Calculated properties

According to mBEEF, hexagonal HgP$_2$ in P6$_3$/mmc (remark: doubtful: it includes the strain energy of another functional's geometry) has an E$_f$ of 0.10 eV atom⁻¹. According to GGA-PBEsol, monoclinic TaWRh$_4$Ni$_2$ in Cm (superlattice, 2/2 stacking) has an E$_f$ of -0.38 eV atom⁻¹. At the GGA-PBEsol level, Ti4SnSb in P-3m1 (2 + 2 superlattice) shows an E$_f$ of -0.42 eV atom⁻¹. According to GGA-PBEsol, CdSbP in R3m has an E$_f$ of 0.14 eV atom⁻¹. According to vdW-DF3-opt2, monoclinic ordered PdTe$_{0.5}$Se$_{0.5}$S in P2$_1$ (superlattice, 2/2 stacking) (remark: doubtful: it includes the strain energy of another functional's geometry) has an E$_f$ of -0.28 eV atom⁻¹. According to HSE, monoclinic RuPS in P2$_1$/c has an E$_f$ of -0.77 eV atom⁻¹. According to optB86b-vdW, Pt5Sn in Cmmm (remark: doubtful: it includes the strain energy of another functional's geometry) has an E$_f$ of -0.22 eV atom⁻¹. According to GGA-PBEsol, tetragonal NbMoWAl in P4/mmm (superlattice, 1/1 stacking) has an E$_f$ of 0.01 eV atom⁻¹. According to SevenNet-0 (machine-learned potential), hexagonal CaAg$_2$ in P6/mmm has an E$_f$ of -0.29 eV atom⁻¹. Measurements on CaAg2 (Imma) find a formation enthalpy of -72 kJ/mol (by solution calorimetry). According to HSE, trigonal Hf$_6$CN in P312 (remark: doubtful: it includes the strain energy of another functional's geometry) has an E$_f$ of -0.78 eV atom⁻¹. According to PET-OMAD-S (machine-learned potential), monoclinic ordered CuCNSe$_{0.5}$S$_{0.5}$ in Pm (superlattice, 3/3 stacking) has an E$_f$ of 0.22 eV atom⁻¹. According to MS2, hexagonal Ir$_4$GaSn$_2$Pb in P-6m2 (superlattice, 1/1 stacking) (remark: doubtful: it includes the strain energy of another functional's geometry) has an E$_f$ of -0.06 eV atom⁻¹. According to r²SCAN, rhombohedral Zr$_2$Mn$_2$Zn$_6$CuHg in R3m (superlattice, 1/1 stacking) has an E$_f$ of -0.14 eV atom⁻¹. At the DFT-LDA level, tetragonal Cs$_2$CaMgSb$_2$ in P-4m2 (remark: doubtful: it includes the strain energy of another functional's geometry) shows an E$_f$ of -0.76 eV atom⁻¹. At the DFT-LDA level, Nb2Ni3 in P4/nmm (remark: doubtful: it includes the strain energy of another functional's geometry) shows an E$_f$ of -0.22 eV atom⁻¹. According to HSE, trigonal ordered ScTa$_{0.5}$Nb$_{0.5}$N$_2$ in P3m1 (superlattice, 3/3 stacking) has an E$_f$ of -1.70 eV atom⁻¹.